Calculated properties

crystal  symmetry  system  theory  volume [Å³/atom]  experiment
Mn2CsP2  I4/mmm, tetragonal  -  DFT (PBEsol)  20.3  volume = 23.87 Å³/atom (diffraction)
LaCrTeO6  P-31c  -  MACE-MPA-0 (machine-learned potential)  13.7  -
boron nitride (BN)  Fmm2, orthorhombic  -  GFN1-xTB (tight binding)  9.3  BN (F-43m): volume = 5.91 Å³/atom (diffraction)
ReMoS4  P-6m2, hexagonal  -  PBE+D3(BJ)  17.0  -
Fe2Mn5ScO12  C2/m, monoclinic  -  PBE+U  10.5  -
SnGe  R-3m  -  DFT (PBEsol)  28.8  -
NiAs-type MgTe  P63/mmc  -  MACE-MPA-0 (machine-learned potential)  26.6  MgTe (P63mc): volume = 33.00 Å³/atom (diffraction)
Ag2VOF5  P31  -  PBE+U  14.7  -
tungsten monophosphide (WP)  F-43m, cubic  -  PW91  20.0  WP (Pnma): volume = 14.39 Å³/atom (diffraction)
Mg2SSe  R3m, rhombohedral  -  DFT (PBEsol)  24.3  -
AlGaZnSe4  I-4, tetragonal  at 2 GPa  PET-OMat-S+D3(BJ) (machine-learned potential)  22.7  -
V2TaNbO8  Pm, monoclinic  +1.5% biaxial strain in the (001) plane  MACE-MPA-0 (machine-learned potential)  11.8  -